* Sc3As2Se in No. 71, (103)-oriented surface: r²SCAN work function 3.4 eV
* Fe2Pt5 intermetallic in No. 15, (31-2)-oriented surface: r²SCAN work function 5.2 eV
* CaCu5-type Cu5Sr in No. 191, (11-21)-oriented surface: r2SCAN+rVV10 work function 3.4 eV
* Mg2Pt2Ga intermetallic in No. 15, (11-1)-oriented surface: r²SCAN work function 4.0 eV
* strontium iridium boride (SrIr4B4) in No. 86, (130)-oriented surface: r²SCAN work function 4.3 eV
* Sc6Fe2Cd intermetallic in No. 71, (110)-oriented surface: r²SCAN work function 3.4 eV
* holmium cobalt silicide (HoCoSi2) in No. 63, (100)-oriented surface, spin-restricted: r²SCAN work function 4.2 eV
* SrNi2P4 in Fddd, (133) surface, no spin: r²SCAN work function 4.0 eV
* perovskite IrSrO3 in No. 62, (001)-oriented surface: r²SCAN work function 3.4 eV [expt.: IrSrO3 (orthorhombic perovskite, Pnma): work function 5.3 eV (film, XPS secondary electron cut-off)]
* Hf2Pt3Zn intermetallic in No. 99, (110)-oriented surface: r²SCAN work function 4.5 eV
* Cu2HfGa intermetallic in No. 194, (10-16)-oriented surface: r²SCAN work function 4.1 eV
* tantalum nitride (Ta5N6) in No. 193, (11-23)-oriented surface: GGA-PBEsol work function 3.9 eV
* calcium ruthenium silicide (CaRu2Si2) in No. 139, (001)-oriented surface: r²SCAN work function 2.2 eV
* PuPd8 intermetallic in No. 139, (110)-oriented surface: r²SCAN work function 4.8 eV
* Y2B3C2 in No. 65, (111)-oriented surface: r²SCAN work function 2.9 eV
* PtZn3 intermetallic in No. 139, (213)-oriented surface: r²SCAN work function 4.5 eV
* ScTi4N4 in I4/m, (310) surface: r²SCAN work function 2.9 eV
* SrPtIn4 intermetallic in No. 63, (112)-oriented surface: r²SCAN work function 3.8 eV
* SrNiIn4 intermetallic in No. 63, (112)-oriented surface, spin-restricted: r²SCAN work function 3.7 eV
* Mn8Rh intermetallic in No. 139, (100)-oriented surface: r²SCAN work function 3.5 eV
* thorium tungsten boride (ThWB4) in No. 65, (131)-oriented surface: r²SCAN work function 3.7 eV
* B2 RuZr in No. 221, (211)-oriented surface: r²SCAN work function 3.3 eV
* tantalum nitride (Ta4N5) in No. 87, (130)-oriented surface: r²SCAN work function 3.1 eV
* Tb5S7 in C2/m, (20-3) surface: r2SCAN+rVV10 work function 3.9 eV
* strontium palladium phosphide (SrPd4P2) in No. 136, (201)-oriented surface: r²SCAN work function 3.9 eV
* molybdenum nitride (Mo4N3) in No. 139, (100)-oriented surface: r²SCAN work function 4.0 eV
* Y2Cu2In intermetallic in No. 127, (211)-oriented surface: r²SCAN work function 3.5 eV
* PrCu2Sn2 intermetallic in No. 139, (103)-oriented surface: r2SCAN+rVV10 work function 4.1 eV
* thorium indium carbide (Th3In2C) in No. 213, (111)-oriented surface: r²SCAN work function 3.2 eV
* Mo5Mn intermetallic in No. 123, (103)-oriented surface: r²SCAN work function 4.6 eV
* AuSn5As4 in I4/mmm, (001) surface: r²SCAN work function 4.1 eV
* ZrInAl intermetallic in No. 141, (118)-oriented surface: r2SCAN+rVV10 work function 4.2 eV